First-principles data

Within DFT (PBEsol), Ge2BiSbTe5 [Cm] (remark: doubtful: the k-mesh, or the interpolation on it, may be too coarse) is found to have a mean atomic volume of 30.9 Å³ per atom.
A sheet of BN [#187] (1-layer) was studied in HSE06@PBE, where its computed lowest direct band-gap energy E_dir equals 6.145 eV. As measured, BN (hexagonal (layered), P63/mmc) has a smallest direct gap of 6.42 eV (film, 300 K, photocurrent excitation spectroscopy).
Within DFT (PBE), a neutral Si monovacancy (V_Si) (site 3 of 3) in Ge7Si3 [#1] (30-atom simulation cell) is found to have a mean radial displacement of the defect's first coordination shell (positive outward) of -0.289 Å and a max. displacement of host atoms of 0.505 Å.
Within DFT (PBE), the (100) surface of MgZnF4 [Cmmm] (13.4 Å film) is found to have a mean nearest-neighbour (NN) spacing of 1.998 Å, a distance between the top and bottom atomic planes of the slab of 12.73 Å and a shortest interatomic distance of 1.916 Å.
Within DFT (PBE), InGa4As3Sb2(010) surface [#44] (8.5 Å thin film) is found to have a computed lowest direct band-gap energy E_dir of 0.357 eV.
Within r2SCAN meta-GGA, a neutral C monovacancy (V_C) (site 1 of 2) in Hf2TaC3 [#71] (30 atoms per supercell, pure elements as reference) is found to have a formation energy of 1.46 eV.
D03 Fe3Co [Fm-3m] was studied in EAM (force field), where its mean atomic volume equals 11.6 Å³ per atom.
A S-for-C substitution (S_C) in HfZrCN [#160] (site fraction 1/7) was studied in r2SCAN meta-GGA, where its substitution energy equals 0.44 eV.
Within DFT (PBEsol), α-Cr(110) surface (6.0 Å thin film) (remark: doubtful) is found to have a WF of 4.99 eV. Experiment gives Cr (Im-3m) a work function of 4.6 eV (clean surface).
Within MACE-MPA-0+D3(BJ) (machine-learned potential), Bi3SbTe6 [#8] is found to have a mean atomic volume of 33.4 Å³ per atom.
Within r2SCAN meta-GGA, Li6SbAs(10-10) surface [#166] (6.5 Å thin film) is found to have an E_vac − E_CBM of 2.59 eV.
Within RPBE, Pb2SnSe3(100) surface [#71] (4.3 Å thin film) is found to have a computed bandgap energy of 1.41 eV. Experimentally, Pb2SnSe3 (alloy, Fm-3m) has a band gap of 0.1 eV (film, doped, 2 K, infrared Landau-level magneto-spectroscopy).
InTe [#140] was studied in DFT (PBEsol) (remark: doubtful), where its stiffness matrix element C44 equals 18.09 GPa, its Poisson's ratio from the Hill-averaged bulk and shear moduli equals 0.244, its speed of sound (longitudinal, polycrystalline) equals 2.771 km/s, its transverse acoustic velocity v_T in polycrystalline form equals 1.612 km/s and its Debye temperature from elastic constants equals 170.3 K. When InTe (I4/mcm) is measured, the Debye temperature is 169 K (single crystal, calorimetric, T^3 term of the specific heat).
Within MACE-MPA-0 (machine-learned potential), KRbAl2Ge2O8 [#143] (remark: doubtful: the cell is unstable against strain in DFT) is found to have a Hill-averaged shear modulus G_H of 15.36 GPa, a VRH Young's modulus of 42.20 GPa and a Poisson's ratio from the Hill-averaged bulk and shear moduli of 0.373.
A sheet of InGaSe2 [#8] (2-layer slab) was studied in HSE06@PBE, where its computed bandgap energy equals 1.90 eV.
SnPtS4 [#10] was studied in DFT-LDA, where its direction-averaged hole mass m_h (harmonic mean) equals 0.458 mₑ.
Pd4S [#114] was studied in DFT (PBEsol), where its mean atomic volume equals 14.5 Å³ per atom.
Within DFT-LDA, In3Al2GaP3As3(010) surface [#8] (6.1 Å thin film) is found to have an E_vac − E_CBM of 4.89 eV.
Zn5S2Se3(100) surface [#119] (6.0 Å thin film) was studied in DFT (PBE), where its surface formation energy equals 0.37 J/m2.
Within DFT (PBEsol), MgCdTeSe [#24] is found to have an average nearest-neighbor distance around Se (CN = 4) of 2.632 Å.
Within DFT (PBEsol), the (110) surface of rock-salt TaC [Fm-3m] (6.3 Å film) is found to have a surface formation energy of 3.64 J/m2. Experimentally, TaC (phase not stated) has a mean surface energy of 1.29 J/m² (1373 K).
Within HSE06@PBE, WMo2S2Se4 [#8] is found to have a computed lowest direct band-gap energy E_dir of 1.729 eV.
Within PET-MAD-S 1.6 (machine-learned potential), a neutral C monovacancy (V_C) (next to 3 Ti and 3 W) in WTi3C4 [#166] (32 atoms per supercell, pure elements as reference) is found to have a formation energy of 0.10 eV.
A Fe-for-Ti substitution (Fe_Ti) in rhombohedral BaTiO3 (site fraction 1/7) was studied in DFT (PBE), where its lattice parameter a equals 5.731 Å, its c equals 7.085 Å, its ⟨d_NN⟩ (dopant site, 3-fold coordination) equals 1.847 Å and its volumetric strain based on volume per atom equals -0.322 %.
Si [#166] (-2% biaxial strain in the (111) plane) was studied in DFT (PBEsol), where its lattice parameter a equals 3.766 Å and its c equals 9.507 Å.
Within PBE+rVV10L, In(001) surface [#139] (11.6 Å thin film) is found to have a WF of 4.00 eV. In the lab, In (tetragonal, In type, I4/mmm) shows a work function of 4.08 eV.
A sheet of TaTi2Se6 was studied in r2SCAN meta-GGA, where its average DOS within approximately ±0.4 eV of the Fermi level equals 0.445 states/eV per atom.
Zn substituting for Ga in GaAl2 [P-3m1] (1 in 9) was studied in DFT (PBEsol), where its lattice parameter a equals 2.885 Å, its c equals 6.882 Å, its ⟨d_NN⟩ (dopant site, 12-fold coordination) equals 2.845 Å and its volumetric strain based on volume per atom equals -0.676 %.
Within B3LYP, InGa3Se4 [#156] is found to have a computed largest E_g near the Fermi energy of 1.718 eV and a computed E_gap (HOMO-LUMO) of 1.718 eV.
Within DFT (PBEsol), Cu2ZrP2(0001) surface [#164] (18.3 Å thin film) is found to have an average DOS within approximately ±0.2 eV of the Fermi level of 0.167 states/eV per atom.
rock-salt NaI was studied in r2SCAN meta-GGA, where its formation energy equals -1.61 eV/atom. Measurements on NaI (Fm-3m) find a formation enthalpy of -288 kJ/mol (298 K).
Within SCAN, W2HfTiO8 [#47] is found to have an average DOS within approximately ±0.4 eV of the Fermi level of 0.444 states/eV per atom.